DFT results

revTPSS gives Nb₂CAs MAX phase a C33 of 352 GPa, a C44 of 182 GPa and a C66 of 117 GPa.

BLYP gives ZB InP a C33 of 76.0 GPa, a C44 of 38.8 GPa and a C66 of 38.8 GPa. As measured, it has a C44 of 45.6 GPa.

PBE+D3 gives B1 AgCl a C33 of 71.6 GPa, a C44 of 4.6 GPa and a C66 of 4.6 GPa. When it is measured, the C44 is 6.24 GPa (NaCl type, single crystal, 300 K).

rVV10 gives bixbyite In₂O₃ a C33 of 218 GPa, a C44 of 55.4 GPa and a C66 of 55.4 GPa.

BLYP predicts that layered perovskite Sr₂RuO₄ has a C33 of 204 GPa, a C44 of 60.2 GPa and a C66 of 51.9 GPa. In experiments on Sr2RuO4 (I4/mmm), the C33 is 257.2 GPa (tetragonal layered perovskite, single crystal, 4 K, resonant ultrasound spectroscopy), the C44 is 65.7 GPa (300 K, resonant ultrasound spectroscopy) and the C66 is 65.5 GPa (tetragonal layered perovskite, single crystal, 4 K, resonant ultrasound spectroscopy).

DFT-LDA gives Ca4Al6WO16 (I-43m) a C33 of 114 GPa, a C44 of 53.4 GPa and a C66 of 53.4 GPa.

r²SCANh gives B2 CsBr a C33 of 30.8 GPa, a C44 of 8.2 GPa and a C66 of 8.2 GPa. In experiments on it, the C44 is 7.6 GPa (single crystal, 298 K, adiabatic).

revPBE+D3 predicts that wurtzite CdS (P63mc) has a C33 of 89.1 GPa, a C44 of 11.9 GPa and a C66 of 12.9 GPa. Experiment gives CdS (P63mc) a C33 of 93.6 GPa, a C44 of 15.04 GPa (hexagonal, single crystal, constant electric field) and a C66 of 16.3 GPa (300 K).

revPBE predicts that PdCrO2 (R-3m) has a C33 of 436 GPa, a C44 of 46.9 GPa and a C66 of 60.2 GPa.

HSE06+D3 gives dolomite CaMg(CO₃)₂ (No. 148) a C33 of 119 GPa, a C44 of 44.2 GPa and a C66 of 72.3 GPa. When it is measured, the C33 is 113 GPa (dolomite, 298 K) and the C44 is 40.5 GPa (Brillouin scattering).

BLYP predicts that Be4Si2O7(OH)2 (Cmc21) has a C33 of 228 GPa, a C44 of 87.0 GPa and a C66 of 61.5 GPa.

r²SCAN gives rock-salt SnTe (Fm-3m) a C33 of 127 GPa, a C44 of 18.7 GPa and a C66 of 18.7 GPa. When it is measured, the C44 is 9.69 GPa (298 K).

PBE0 gives scheelite-type PbWO₄ (No. 88) a C33 of 94.4 GPa, a C44 of 23.9 GPa and a C66 of 36.7 GPa.

GGA-PBE predicts that LiAlSi2O6 (C2/c) has a C33 of 253 GPa, a C44 of 93.3 GPa and a C66 of 67.7 GPa.

vdW-DF2 predicts that CeOs4P12 (Im-3) has a C33 of 273 GPa, a C44 of 102 GPa and a C66 of 102 GPa.

HSE gives phenacite (Be₂SiO₄) a C33 of 402 GPa, a C44 of 92.1 GPa and a C66 of 97.2 GPa. Measurements on Be2SiO4 (R-3) find a C33 of 391 GPa (phenacite, single crystal, 298 K) and a C44 of 91.4 GPa.

optB86b-vdW predicts that hexagonal ZnS has a C33 of 142 GPa, a C44 of 26.8 GPa and a C66 of 31.4 GPa. In the lab, it shows a C33 of 138 GPa (single crystal, ultrasonic), a C44 of 29 GPa (single crystal, ultrasonic) and a C66 of 32.4 GPa.

revPBE+D3 gives magnetite (Fe₃O₄) (No. 227) (remark: D3 may have made this false) a C33 of 233 GPa, a C44 of 57.5 GPa and a C66 of 57.5 GPa. In the lab, it shows a C44 of 97 GPa (spinel, 298 K).

DFT-LDA predicts that cubic Li₂O (No. 225) has a C33 of 230 GPa, a C44 of 67.7 GPa and a C66 of 67.7 GPa. Experiment gives it a C44 of 59 GPa (300 K, inelastic neutron scattering).

rev-vdW-DF2 predicts that monoclinic ZrO₂ has a C33 of 220 GPa, a C44 of 84.7 GPa and a C66 of 127 GPa.

AM05 gives o-Fe₇C₃ (No. 62) a C33 of 456 GPa, a C44 of 133 GPa and a C66 of 69.5 GPa.

r²SCAN gives rock salt NaBr a C33 of 48.1 GPa, a C44 of 10.8 GPa and a C66 of 10.8 GPa. Measurements on it find a C44 of 9.7 GPa (rock-salt, single crystal, 293 K).

HSE predicts that delafossite CoPdO2 (R-3m) has a C33 of 649 GPa, a C44 of 67.3 GPa and a C66 of 118 GPa.

DFT-LDA predicts that rock-salt YbSe (Fm-3m) has a C33 of 181 GPa, a C44 of 32.8 GPa and a C66 of 32.8 GPa.